Formula; Symmetry; Case; experiment; Theory; Cell volume per atom [Å³/atom]
ScInGa₂O₆; No. 146; -; -; DFT (LDA); 10.6
Sc₃Al₅N₈; No. 6; -; -; DFT-PBEsol; 11.7
Hg6S5Se; P3m1; -; -; DFT (LDA); 25.3
AgCuCl2; R3m; -; -; AM05; 21.8
TaMo₄; No. 166; -; -; PET-OMAD-S (machine-learned potential); 16.2
ZrGe3O8; P2/m; -; -; DFT (LDA); 10.0
T′-La₂CuO₄; No. 139; -; La2CuO4 (Cmce): volume 13.58 Å³/atom (diffraction); SevenNet-l3i5 (machine-learned potential); 14.6
NiAs-type CrTe; P63/mmc; -; volume 21.31 Å³/atom (diffraction); SevenNet-l3i5 (machine-learned potential); 23.3
SnSi₃C₂Ge₂; No. 25; -; -; DFT-PBEsol; 16.3
NiZn₅O₆; No. 156; -; -; DFT-PBEsol; 11.7
Co; No. 229; -; Co (Fm-3m): volume 11.13 Å³/atom (diffraction); revPBE; 11.3
white tin (Sn); -; -3% equibiaxial strain in (001); unstrained Sn (I41/amd): volume 27.06 Å³/atom (298 K, diffraction); DFT-PBE; 27.3